Computed values

Crystal & Symmetry & System & Theory & Remark & Result & measured \\
\hline
ReMoO6 & Amm2 & - & LDA & - & formation energy from the elements -2.10 eV/atom & - \\
tetragonal lanthanum oxychloride & P4/nmm & +1.5% equibiaxial strain in (100) & HSE06@PBE & - & calculated lowest direct bandgap 6.475 eV & - \\
NbReS2Se2 & R3m & +1% biaxial strain in the (0001) plane & revTPSS & doubtful: the average over energy may be far from the value at the Fermi level itself, and can even change the other way & near-Fermi-level density of states (DOS, window half-width ≈ 0.2 eV) 0.647 states/eV per atom & - \\
BiSbS2 & P3m1 & +1.2% biaxial strain in the (0001) plane & PBE+D3(BJ) & - & volume 25.9 Å³/atom & - \\
VW$_3$Si$_4$ & Pmm2 & - & PET-OMAD-S (machine-learned potential) & - & wavenumber of the lowest-lying optical phonon at the Brillouin zone centre (negative if imaginary) 86.12 cm-1 & - \\
ordered PbS$_{0.2}$Se$_{0.8}$ & Immm & - & GGA-PBE & - & volume 29.5 Å³/atom & - \\
cubic hafnia & - & - & r²SCAN+rVV10 & - & electron band mass 0.84 m_0 & - \\
beta-indium(III) iodide & - & -3% equibiaxial strain in (001) & r²SCAN+D3(BJ) & - & energy difference ΔE with respect to the unstrained lattice 3.590 meV/atom; ⟨σ$_∥$⟩ (tension positive) -0.454 GPa & - \\
Zr5Ge3 & P63/mcm & +1% uniaxial strain along [0001] & SevenNet-0 (machine-learned potential) & - & volume 20.3 Å³/atom & - \\
Pt$_2$Cu$_3$Al$_5$ & P4/mmm & - & PET-OMat-S (machine-learned potential) & - & volume 14.0 Å³/atom & - \\
HfNb$_2$MoN$_4$ & Cm & - & GGA-PBE & - & lattice constant a 12.30 Å; b-axis length 2.989 Å; lattice parameter c 5.168 Å; ρ 9.944 g/cm³; avg. NN distance r$_{NN}$ 2.190 Å; β (conventional cell) 114.8 ° & - \\
YInF$_6$ & P4/mmm & - & PET-MAD-S 1.6 (machine-learned potential) & - & formation energy from the elements -3.59 eV/atom & - \\
Na2PtH4 & I4/mmm & +1.5% biaxial strain in the (100) plane & GGA-PBEsol & doubtful & directional harmonic mean hole mass ⟨1/m$_h$*⟩⁻¹ 2.154 m_0 & - \\
monoclinic CuMnO$_2$ & - & -1.5% uniaxial strain parallel to [010] & GGA-PBE & doubtful & near-Fermi-level density of states (DOS, window half-width ≈ 0.2 eV) 0.081 states/eV per atom; spin polarization ratio near the Fermi energy 10.57 % & - \\
CoNiSi$_2$ & Pmn2$_1$ & under +3.38% shear between [001] and [010] & LDA & - & calculated energy band gap 0.00 eV & - \\
Mg2Co3Ni3C2 & Pmmm & - & MACE-MPA-0 (machine-learned potential) & without LO-TO splitting & highest-frequency Γ mode without LO–TO splitting 529 cm-1 & - \\
In$_2$NP & P-6m2 & - & r²SCAN+D3(BJ) & - & ρ 4.613 g/cm³; avg. NN distance r$_{NN}$ 2.280 Å; lattice constant a 3.948 Å; lattice parameter c 7.322 Å; mean bond length between the In site and its 3 nearest neighbours 2.280 Å & - \\
1T-titanium ditelluride & - & - & rev-vdW-DF2 & - & near-Fermi-level density of states (DOS, window half-width ≈ 0.2 eV) 0.502 states/eV per atom; ⟨v$_F$⟩ 4.143 10⁵ m/s & - \\
Pb4Nb2O9 & P-3m1 & - & r²SCAN & - & formation energy from the elements -2.03 eV/atom & - \\
In2O3 & R-3 & - & HSE06@PBE & - & calculated lowest direct bandgap 2.652 eV & In2O3 (cubic, Ia-3): band gap 2.8 eV (direct) \\
AuSbSSe & Amm2 & at 0.5 GPa & GGA-PBEsol & - & near-Fermi-level density of states (DOS, window half-width ≈ 0.2 eV) 0.240 states/eV per atom; ⟨v$_F$⟩ 8.128 10⁵ m/s & - \\
ordered Ga$_{0.75}$Al$_{0.25}$As$_{0.75}$Sb$_{0.25}$ & Pmm2 & - & PET-OMAD-S (machine-learned potential) & without LO-TO splitting & highest-frequency Γ mode without LO–TO splitting 353 cm-1 & - \\
K$_2$PdC$_2$ & P-3m1 & in the unit cell of Rb$_2$PdC$_2$ & rSCAN & - & calculated energy band gap 1.41 eV & K2PdC2 (P-3m1): optical gap 2.55 eV (at the absorption edge's inflection point, at an unstated temperature, by diffuse reflectance, on a powder) \\
YGaN$_2$ & P3m1 & - & GGA-PBE & - & volume 15.2 Å³/atom & - \\